Computed values

According to GW (G0W0@r²SCAN), NdTaO4 (P21/c) (remark: 4f levels left out) has a calculated VBM–CBM gap of 5.64 eV.
According to r²SCAN+U, Rb₂GeTe₃O₁₂ (R3̄m) (NM calculation) has a calculated VBM–CBM gap of 1.54 eV.
At the r²SCAN level, Ga₂CoNb₅ (I4/mcm) shows a calculated VBM–CBM gap of 0.00 eV.
According to HSE06+D3, RuCuBiS₄ (P2₁) has a calculated VBM–CBM gap of 1.18 eV.
At the r²SCAN level, Al₃Fe₅ (Cmmm) shows a calculated VBM–CBM gap of 0.00 eV.
According to HSE06, Tl₈Mo₃O₂₄Se (P1) has a calculated VBM–CBM gap of 1.61 eV.
At the HSE06 level, Mo₂Cu₃AgTe₈ (C2) shows a calculated VBM–CBM gap of 0.86 eV.
According to r²SCANh, Zn₈CuCa₇O₁₆ (P2₁) has a calculated VBM–CBM gap of 2.87 eV.
At the HSE06 level, Sc₅La₃O₁₂ (Ia3̄d) shows a calculated VBM–CBM gap of 5.23 eV.
According to r²SCAN, La9O9(O3)(O2)4 (C2/m) has a calculated VBM–CBM gap of 1.60 eV.
According to HSE06, WTa₂Na₈Se₁₂ (Cc) has a calculated VBM–CBM gap of 1.90 eV.
At the HSE06 level, Mo₂Cr₃O₁₂ (Pbcn) shows a calculated VBM–CBM gap of 3.14 eV.
According to HSE06, Al₈Sb₂Te₉ (P2₁) has a calculated VBM–CBM gap of 1.85 eV.
At the HSE06 level, ordered Na₀.₅Li₀.₅BiSe₂ (R3m) shows a calculated VBM–CBM gap of 1.05 eV.
According to PBEsol, SnCdPtPd (Cmcm) has a calculated VBM–CBM gap of 0.00 eV.
According to DD-r²SCANH with spin-orbit coupling, Zr₂HfS₆ (P3̄1m) has a calculated VBM–CBM gap of 1.90 eV.
Measurements on Y2O3 (Ia-3) find a band gap of 5.6 eV (approximate value). At the G0W0 with spin-orbit coupling level, A-type Y2O3 (P-3m1) shows a calculated VBM–CBM gap of 6.33 eV.
At the HSE06 level, TiCa₄N₄ (Cmcm) shows a calculated VBM–CBM gap of 2.78 eV.
At the HSE06 level, ScLa₃O₆ (R3̄) shows a calculated VBM–CBM gap of 5.64 eV.
According to HSE06, InLiSiTeSe₃ (P1) has a calculated VBM–CBM gap of 2.55 eV.
As measured, Mn2O3 (ζ, perovskite, P-1) has a band gap of 0.45 eV (direct). According to HSE06, manganic oxide (Pbcn) has a calculated VBM–CBM gap of 1.68 eV.
According to r²SCAN, Pd₆Th₂B (Fm3̄m) has a calculated VBM–CBM gap of 0.00 eV.
Experimentally, PdSe2 (Pbca) has a band gap of 0.5 eV (layered pentagonal, optical transmission and reflection). According to GW (G0W0@HSE06), orthorhombic PdSe2 (Pbca) (start: HSE06) has a calculated VBM–CBM gap of 0.72 eV.
According to HSE06, Rb₂TeBrClF₄ (P1̄) has a calculated VBM–CBM gap of 4.76 eV.
At the HSE06 level, Ra2PO2N2H (P212121) shows a calculated VBM–CBM gap of 4.51 eV.
At the r²SCAN level, Sr2Si3O8 (P21/c) shows a calculated VBM–CBM gap of 5.12 eV.
At the HSE06 level, Nb2SeS5 (P-1) shows a calculated VBM–CBM gap of 1.07 eV.
At the HSE06 level, Y₂Cs₃I₉ (P3̄m1) shows a calculated VBM–CBM gap of 3.68 eV.
According to HSE06, Ga₆IrLi₂As₇ (C2) has a calculated VBM–CBM gap of 0.00 eV.
At the r²SCAN+rVV10 level, In₃Au₇Pd₈ (Cmmm) shows a calculated VBM–CBM gap of 0.00 eV.
According to HSE06, S6O17 (P1) has a calculated VBM–CBM gap of 4.51 eV.
According to G0W0 with spin-orbit coupling, thortveitite-type scandium digermanate has a calculated VBM–CBM gap of 7.15 eV.